{"formula": "HfZr2N3", "sg": "P-3m1", "case": "(10-10) surface, 11.1 Å film", "xc": "GGA-PBE", "work function [eV]": 3.30}
{"formula": "tetragonal SrHfO₃", "sg": "I4/mcm, no. 140", "case": "scandium at the hafnium position (Sc_Hf), 1 out of 8", "xc": "GGA-PBE", "lattice constant a [Å]": 5.795, "lattice constant c [Å]": 8.341, "mean distance from the doped site to its 6 nearest neighbours [Å]": 2.110, "change in volume per atom [%]": 0.140}
{"formula": "NaCl-type CaTe", "lab value": "volume = 31.93 Å³/atom (diffraction)", "xc": "PET-OMat-S (machine-learned potential)", "volume [Å³ per atom]": 32.8}
{"formula": "intermetallic Ag₂CuSn", "sg": "Pmn2₁, no. 31", "case": "(100) surface plane, 9.2 Å slab", "xc": "PBE+rVV10L", "work function [eV]": 4.49}
{"formula": "D019 NbCo₃", "xc": "GGA-PBE", "lattice constant a [Å]": 5.163, "lattice constant c [Å]": 4.140, "density [g/cm³]": 9.372, "mean distance to the nearest neighbour [Å]": 2.482, "shortest distance between two atoms [Å]": 2.448}
{"formula": "rutile RuO₂", "lab value": "volume = 10.45 Å³/atom (diffraction)", "xc": "GGA-PBEsol", "volume [Å³ per atom]": 10.3}
{"formula": "TaMoSe₄ (tantalum molybdenum selenide)", "sg": "Cm, no. 8", "case": "2D sheet, 2-layer slab", "xc": "GGA-PBEsol", "work function [eV]": 5.53}
{"formula": "TaW2Mo2N5", "sg": "P-6m2", "case": "neutral N vacancy (next to 6 W), 40-atom cell", "xc": "GGA-PBE", "density of states within about 0.4 eV of the Fermi level [states/eV per atom]": 0.446}
{"formula": "BaCuRuAs2", "sg": "I-4m2", "xc": "RPBE", "density of states within about 0.4 eV of the Fermi level [states/eV per atom]": 0.752}
{"formula": "hcp Pb", "sg": "P6₃/mmc, no. 194", "case": "(0001) surface plane, 14.6 Å slab", "lab value": "Pb (Fm-3m): mean surface energy = 0.56 J/m² (generally measured just below melting point)", "xc": "WC", "surface energy [J/m²]": 0.46}
{"formula": "tetragonal ZrO₂", "case": "(100) surface plane, 14.3 Å slab", "lab value": "ZrO2 (tetragonal, P42/nmc): smallest direct gap = 5.87 eV (film, nanostructure, 5 nm layers in Al2O3 nanolaminate, Al2O3 absorption subtracted, optical transmission and reflection)", "xc": "r²SCAN", "remark": "doubtful: the cells may differ in a second way, such as a distortion that only some of them made, so their differences needn't come from the stated change", "computed smallest direct gap [eV]": 4.055}
{"formula": "intermetallic AlNb₂", "sg": "P6₃/mmc, no. 194", "case": "neutral aluminum on the niobium site (Al_Nb) (11-fold site), 36-atom simulation cell, Nb-rich chemical potentials", "xc": "BLYP", "remark": "doubtful: it includes the strain energy of another functional's geometry", "formation energy [eV]": 0.31}
{"formula": "VNbC2", "sg": "P-6m2", "case": "(11-20) surface, 5.9 Å film", "xc": "GGA-PBEsol", "computed band gap [eV]": 0.00}
{"formula": "BiSb3Te3Se3", "case": "sheet", "xc": "r²SCAN", "electron affinity [eV]": 4.68}
{"formula": "In₂GaAl₂AsSb₄", "sg": "C2, no. 5", "xc": "BLYP+D3(BJ)", "remark": "doubtful: it includes the strain energy of another functional's geometry", "energy of mixing from Ga3Al2AsSb4 and In3Al2AsSb4 in the Imm2 structure [meV/atom]": 3.441}
{"formula": "MoSSe", "case": "arsenic at the sulfur position (As_S) in a sheet, with 25% arsenic", "xc": "GGA-PBEsol", "height between the outermost atoms [Å]": 3.494, "mean distance from the doped site to its 3 nearest neighbours [Å]": 2.576, "change in area per atom [%]": 0.390}